crystal & symmetry & system & functional & calculated band gap E$_{g}$ [eV] & experiment \\
\hline
delta-TaN & Fm-3m & - & MS2 & 0.0 & band gap 0 eV (NaCl type, a metal, no gap) \\
Ba1 Te3 Ti1 & P6$_{3}$/mmc & +2% equibiaxial strain in (0001), other strain components zero & r2SCAN & 0.0 & - \\
Mg1 O3 Zn2 & P6$_{3}$mc & at p = 12 GPa & PBE+D3 & 1.6 & Mg1 O3 Zn2 (alloy, P63mc): band gap 3.99 eV (film, optical transmission) \\
Ba1 O6 Pb1 Zr2 & Pmm2 & - & HSE06@PBE & 4.9 & - \\
O6 Si2 Sn1 & C2 & - & HSE03 & 5.0 & - \\
ordered GaTe$_{0.25}$Se$_{0.75}$ & P-3m1 & - & HSE06@PBE & 1.3 & - \\
Ag1 Cu2 Ni1 & P2$_{1}$/m & (010)-plane biaxial strain: -2% & LDA & 0.0 & - \\
Cs-I & - & -2.4% uniaxial deformation along [001] & WC & 0.0 & unstrained Cs (bcc, Im-3m): band gap 0 eV (a metal, no gap) \\
rhombohedral perovskite LaAlO$_{3}$ & - & +3% uniaxial deformation along [0001], cell otherwise fixed & PBEsol & 3.9 & unstrained LaAlO3 (perovskite, R-3c): band gap 5.6 eV \\
Sn2GeTe3 & P-3m1 & +2% biaxial strain in the (11-20) plane & PBE & 0.0 & - \\
CsKPdBr4 & Pmmm & +2.25% shear strain between [100] and [010] & HSE06 & 2.6 & - \\
Al3 B5 N8 & Pmm2 & - & vdW-DF-cx & 3.0 & - \\